DFT results

When a Br atom occupying a Te lattice site (next to 3 Ge and 3 In) in GeIn2Te4 (R3m) (6.25% Br substitution) is calculated with rev-vdW-DF2 (remark: doubtful: the average over energy may be far from the value at the Fermi level itself, and can even change the other way), the D(E) averaged from about 0.4 eV below to about 0.4 eV above E_F is 0.294 states/eV per atom.
We ran PBE on Hf3CN2 (P-3m1) and found that its lattice parameter along the a axis is 3.238 Å and its lattice parameter c is 7.913 Å.
When a neutral Mg-site vacancy in ordered Mg0.5Hg0.5S (R3m) (28-atom cell, μ_i = μ_i(pure element)) is calculated with PBE, the formation energy is 5.39 eV.
When Na4PdAu3Pb4 (C222) is calculated with PBE (remark: doubtful: it includes the strain energy of another functional's geometry), the energy of mixing ΔE_mix (reference states: NaAuPb and NaPdPb, both in space group Fmmm) is -3.065 meV per atom.
We ran r²SCAN on Ba2SrHf2TiO9 (Cmmm) (remark: doubtful: the result may have an error that comes from the set-up or the analysis) and found that its CBM effective mass is 1.08 m₀.
We ran r²SCAN on a neutral native Mg interstitial in niningerite (magnesium sulfide) (calculated in a cell of 54 atoms) (remark: doubtful: the moment doesn't fit the electron count, so bands are partly filled on this k-mesh) and found that its total spin magnetic moment of the cell is 1.25 μB and its max. atomic spin moment m_s is 0.048 μB.
We ran SevenNet-l3i5+D3(BJ) (machine-learned potential) on H2CuSO5 (P-1) and found that its volume per atom is 9.8 Å³ per atom. As measured, it has a volume of 9.69 Å³/atom (100 K, diffraction).
We ran PBE on a Cr atom occupying a Pt lattice site in SnPtS4 (P3m1) (on 1 of 4 sublattice sites) (remark: doubtful: it includes the strain energy of another functional's geometry) and found that its substitution energy is 0.95 eV.
When Ga2NAs (P3m1) is calculated with PET-OMat-S (machine-learned potential), the volume per atom is 17.3 Å³ per atom.
We ran r²SCAN on a Fe atom occupying a Ni lattice site (next to 1 Ge, 6 Ni and 6 Si) in ordered NiGe0.25Si0.75 (R3) (6.25% Fe substitution) and found that its lattice parameter along the a axis is 6.351 Å, its lattice parameter c is 7.867 Å, its mean dopant-site bond length (CN = 13) is 2.574 Å and its relative variation of the volume per atom is -0.766 %.
We ran PBE on the (001) surface of MnP-type NiSi (Pnma) (11.3 Å film) and found that its workfunction is 4.46 eV. In experiments on NiSi (Pnma), the work function is 4.84 eV.
When a neutral Be-on-Ga antisite defect in Be3Ga (P-6m2) (beryllium-rich, 48 atoms/cell) is calculated with r²SCAN (remark: doubtful: it includes the strain energy of another functional's geometry), the formation energy is 0.61 eV.
We ran PET-OMat-S (machine-learned potential) on a neutral Mg vacancy in La4Mg3Zn (Im-3m) (32-atom cell, from the pure elements) and found that its formation energy is 0.98 eV.
We ran GFN1-xTB (tight binding) on ScAl2Ga3As6 (P31m) and found that its volume per atom is 21.9 Å³ per atom.
We ran PBEsol on CaCu5 (P6/mmm) and found that its lattice parameter along the a axis is 5.017 Å and its lattice parameter c is 3.982 Å. In experiments on CaCu5 (P6/mmm), a = 5.082, c = 4.078 Å.
When a Sb atom occupying a S lattice site in SnPtSSe3 (P3m1) (on 1 of 4 sublattice sites) is calculated with PBE+D3(BJ), the substitution energy is 1.25 eV.